Simulation summary

When normal spinel MnGa$_2$O$_4$ is calculated with r2SCAN+U, the average volume per atom is 10.8 Å³ per atom. We ran DFT (r2SCAN) on TiMoAs [P$\bar{6}$2m, hexagonal] and found that its average volume per atom is 15.5 Å³ per atom. When TbZrNiSb$_4$ [Pmm2, orthorhombic] is calculated with DFT (r2SCAN) (remark: 4f moments left out), the magnetic moment is 0.00 Bohr magnetons per atom. We ran hybrid DFT (HSE06) on KCu3O4 [P4/mmm] and found that its magnetic moment is 0.00 Bohr magnetons per atom. When KCaCo$_4$As$_4$ [P4/mmm, tetragonal] (NM calculation) is calculated with DFT (r2SCAN), the average volume per atom is 17.9 Å³ per atom. We ran hybrid DFT (HSE06) on NaNbO$_3$ [R3c, rhombohedral] and found that its calculated E$_g$ (direct) is 4.29 eV. In the lab, NaNbO3 (Pbcm) shows a smallest direct gap of 4.45 eV (295 K, spectroscopic ellipsometry). When Th$_2$O(AsO$_4$)$_2$ [C2/m, monoclinic] is calculated with DFT (PBE), the ΔE$_f$ is -2.47 eV per atom. When CsK$_5$Te$_3$ [P3m1, trigonal] is calculated with r2SCAN+rVV10, the calculated energy gap is 2.25 eV. When MgCN$_2$ [R$\bar{3}$m, rhombohedral] is calculated with DFT (r2SCAN), the theoretical density is 2.47 g/cm^3, the ΔE vs. competing phases is -317 meV atom⁻¹ and the atomisation energy per atom is 5.48 eV per atom. We ran DFT (r2SCAN) on Ba$_2$Fe$_2$Al$_2$H$_{13}$ [P$\bar{6}$, hexagonal] and found that its magnetic moment is 0.00 Bohr magnetons per atom. When TaAsF$_8$ [P1, triclinic] is calculated with r2SCAN+D4, the calculated E$_g$ (direct) is 6.10 eV. We ran DFT (PBE) on KInSe$_2$ [I$\bar{4}$2d, tetragonal] and found that its average volume per atom is 34.5 Å³ per atom. Experimentally, KInSe2 (C2/c) has a volume of 31.17 Å³/atom (diffraction).